DFT results

Measurements on Fe3Ga (Fm-3m) find an ordered moment of 2.5 μB (for Fe). When orthorhombic Fe3Ga (Immm, No. 71) is calculated with DFT-PBEsol, the density of states within about 0.2 eV of the Fermi energy is 0.786 states/eV per atom, the Fermi velocity averaged over the Fermi surface is 2.879 10⁵ m/s, the spin polarisation in the vicinity of the Fermi level is -21.94 % and the maximum spin magnetic moment on a single atom is 2.258 μ_B.

When cubic TaIrSi (F-43m, No. 216) (-1.5% uniaxial strain along [111]) is calculated with BEEF-vdW, the E_strain is 3.398 meV/atom and the uniaxial stress σ (positive in tension) is -4.116 GPa.

We ran DFT-HSE06 on rhombohedral CdCu2Zn2Se5 (R3m, No. 160) and found that its volume per atom is 23 Å^3/atom.

When TaPtGa (F-43m) is calculated with PET-OMAD-S (machine-learned potential), the volume per atom is 18 Å^3/atom.

When orthorhombic Ag2GeSiS4 (Fmm2, No. 42) is calculated with DFT (LDA), the volume per atom is 20 Å^3/atom.

When monoclinic In3AlSb3As (Cm, No. 8) (-1% uniaxial strain along [100]) is calculated with DFT-r2SCAN, the frequency of the lowest Γ-point optical mode (negative values denote imaginary frequencies) is 48.14 cm⁻¹.

When monoclinic Cu2Lu2STe3 (C2, No. 5) is calculated with DFT-PBEsol, the frequency of the lowest Γ-point optical mode (negative values denote imaginary frequencies) is 58.17 cm⁻¹.

We ran DFT-PBEsol on tetragonal LaPdGa3 (I4mm, No. 107) and found that its formation energy from the elements is -0.8 eV/atom.

We ran MACE-MPA-0 (machine-learned potential) on triclinic InBiTa2O8 (P-1, No. 2) (+1.6% biaxial strain in the (001) plane) and found that its frequency of the lowest Γ-point optical mode (negative values denote imaginary frequencies) is 49.24 cm⁻¹.

We ran PET-MAD-S 1.6 (machine-learned potential) on orthorhombic PtPd2Zn (Pmmm, No. 47) and found that its Voigt–Reuss–Hill shear modulus is 51.16 GPa, its modulus of elasticity (Hill average) is 139.8 GPa, its maximum phonon frequency at Γ (simulation cell) is 253.9 cm⁻¹, its polycrystalline Poisson's ratio ν (Hill average) is 0.366, its isotropic aggregate V_P is 4.227 km s⁻¹ and its polycrystalline transverse sound velocity is 1.944 km s⁻¹.

When cubic Na2PdH6 (Fm-3m, No. 225) is calculated with DFT-PBEsol, the stiffness matrix element C44 is 16.94 GPa, the polycrystalline Poisson's ratio ν (Hill average) is 0.226, the isotropic aggregate V_P is 4.021 km s⁻¹, the polycrystalline transverse sound velocity is 2.393 km s⁻¹ and the elastic-constant Debye temperature T_D is 359.4 K.

We ran rVV10 on monoclinic ZrV2S5Se (Cm, No. 8) and found that its compression modulus is 39 GPa.

We ran SCAN on cubic VPd3 (Pm-3m, No. 221) and found that its total magnetic moment per atom is 0.3 μ_B/atom.

We ran DFT-PBEsol on tetragonal Sr2PdAg (P4/mmm, No. 123) and found that its elastic-constant Debye temperature T_D is 194.9 K.

We ran DFT-r2SCAN on NbMoRuPt (Pmmm) and found that its lattice constant a is 3.909 Å, its lattice parameter b is 3.952 Å, its length of lattice vector c is 3.972 Å, its density ρ is 13.13 g/cc and its average nearest-neighbor distance is 2.779 Å.

When orthorhombic SrCaSnO4 (Pmc2_1, No. 26) is calculated with MACE-MPA-0 (machine-learned potential), the Voigt–Reuss–Hill shear modulus is 52.83 GPa, the modulus of elasticity (Hill average) is 136.4 GPa, the maximum phonon frequency at Γ (simulation cell) is 564.2 cm⁻¹, the E_mix (ref. Ca2SnO4 and Sr2SnO4, both Pbam) is 9.974 meV/atom, the polycrystalline Poisson's ratio ν (Hill average) is 0.291 and the isotropic aggregate V_P is 5.927 km s⁻¹.